r2SCAN gives strontium replacing potassium (Sr<sub>K</sub>) in Bi2 K1 [I4<sub>1</sub>/amd, No. 141] (1-in-8 doping, with +3.6% equibiaxial strain parallel to (001)) (remark: doubtful) a density of states within about 0.4 eV of the Fermi level of 0.442 states/eV per atom.
r2SCAN predicts that a neutral palladium self-interstitial (Pd<sub>i</sub>) in Pd1 Pt1 Si2 [P2<sub>1</sub>/m, No. 11] (-3% biaxial strain in the (010) plane of the ordered structure, 32-atom supercell) has a density of states within about 0.4 eV of the Fermi level of 0.203 states/eV per atom.
PBEsol predicts that InGaSc2O6 [R3] has a density of 5.404 g/cm³, a mean distance to the nearest neighbour of 2.017 Å, a lattice constant a of 5.272 Å, a lattice constant c of 14.18 Å and a mean distance from Sc to its 6 nearest neighbours of 2.120 Å.
LDA gives ordered HfSn<sub>0.5</sub>Ge<sub>0.5</sub>O<sub>4</sub> [Immm, No. 71] an electron effective mass of 0.36 m_e.
PBEsol gives lithium replacing magnesium (Li<sub>Mg</sub>) in ordered Mg<sub>2</sub>Si<sub>0.5</sub>Ge<sub>0.5</sub> [P4/mmm, No. 123] (1/16 substitution) (remark: doubtful: it includes the strain energy of another functional's geometry) a substitution energy of 0.14 eV.
PBEsol predicts that ordered Al<sub>1.5</sub>Ga<sub>0.5</sub>NP [P3m1, No. 156] has a formation energy of -0.54 eV/atom.
HSE06 predicts that the (010) facet of Al1 As2 In2 P1 [Cm, No. 8] (film 4.1 angstroms in thickness) has an electron affinity of 3.37 eV.
PBE+D3(BJ) gives a two-dimensional (2D) nanosheet of O6 Sn5 Zn1 [Pm, No. 6] (2-layer) (remark: doubtful) an ionization potential of 4.32 eV.
r²SCAN0 gives a neutral germanium-on-silicon antisite (Ge<sub>Si</sub>) (site 1 of 6) in ordered Ge<sub>0.625</sub>Si<sub>0.375</sub> [Cm, No. 8] (32-atom supercell) a calculated widest gap near the Fermi level of 1.457 eV and a calculated gap between filled and empty levels of 1.457 eV.
PBE+D3(BJ) gives As substituting for Te in InGa3TeSe3 [P3m1] (1 in 4) a lattice constant a of 3.850 Å, a lattice constant c of 16.49 Å, a mean distance from the doped site to its 3 nearest neighbours of 2.626 Å and a change in volume per atom of -2.085 %.
PBE gives GeSiCSn [P3m1] a lattice constant a of 3.750 Å and a lattice constant c of 6.243 Å.
PBEsol predicts that β-trilithium phosphate [Pmn2<sub>1</sub>, No. 31] has a density of 2.491 g/cm³, a mean distance to the nearest neighbour of 1.693 Å, a lattice constant a of 6.097 Å, a lattice constant b of 5.228 Å, a lattice constant c of 4.842 Å and a mean distance from P to its 4 nearest neighbours of 1.554 Å. In the lab, it shows a density of 2.48 g/cm³ (lithiophosphate, X-ray) and a = 6.115, b = 5.234, c = 4.845 Å (on the paper's own axes).
rVV10 predicts that a neutral oxygen monovacancy (V<sub>O</sub>) (site 3 of 3) in CrO<sub>3</sub> (chromium(VI) oxide) [Ama2, No. 40] (in the oxygen-rich limit, using a cell of 32 atoms) has a formation energy of 2.82 eV.
PBE predicts that the (100) facet of Fe2 Ga1 N1 [P2<sub>1</sub>, No. 4] (film 12.2 angstroms in thickness) (remark: doubtful: it includes the strain energy of another functional's geometry) has a surface energy of 0.53 J/m2.
PBE predicts that F substituting for O in Ga2CO [R3m] (1 in 7) has a density of states within about 0.4 eV of the Fermi level of 0.099 states/eV per atom.
PBE0+D4 predicts that the (100) surface of In2BAlN4 [I-4] (11.4 Å film) has an electron affinity of 4.22 eV.